* cubic YTe [F4̄3m]: GGA-PBE volume 40.4 Å³ per atom [experiment: YTe (Fm-3m): volume = 28.30 Å³/atom (diffraction)]
* trigonal Ga₂O₃ [P3̄m1]: GGA-PBE volume 11.7 Å³ per atom [experiment: Ga2O3 (C2/m): volume = 10.44 Å³/atom (273 K, diffraction)]
* HfSnS2Se2 [P3m1]: rev-vdW-DF2 volume 24.1 Å³ per atom
* trigonal Hf₃SnC₂ [P3̄m1]: r²SCAN volume 18.3 Å³ per atom
* cubic Ba₂AgSb [Fm3̄m], +0.5% equibiaxial strain in (110): GGA-PBE volume 36.6 Å³ per atom
* orthorhombic GeSi₂O₆ [C222]: rigid-ion Morse (force field) volume 14.9 Å³ per atom
* Cu2AgSn [Fm-3m], +1.5% biaxial strain in the (001) plane: MACE-MPA-0 (machine-learned potential) volume 16.1 Å³ per atom
* cubic TiF₂ [Fm3̄m]: PET-OMat-S (machine-learned potential) volume 11.7 Å³ per atom [experiment: volume = 11.42 Å³/atom (diffraction)]
* orthorhombic SiGe [Pmma], at 1.5 gigapascals: SCAN volume 21.0 Å³ per atom
* trigonal SiC [P3m1], +1.5% equibiaxial strain in (0001): EDIP (force field) volume 10.6 Å³ per atom [experiment: unstrained SiC (24-layer polytype, R3m): volume = 10.37 Å³/atom (diffraction)]
* rhombohedral Li₂TaNbO₆ [R3̄], +1% equibiaxial strain in (101̄0): GGA-PBE volume 11.0 Å³ per atom
* tetragonal Mn₂Ir₃Cu₃ [P4̄m2], at 15 gigapascals: GGA-PBEsol volume 12.0 Å³ per atom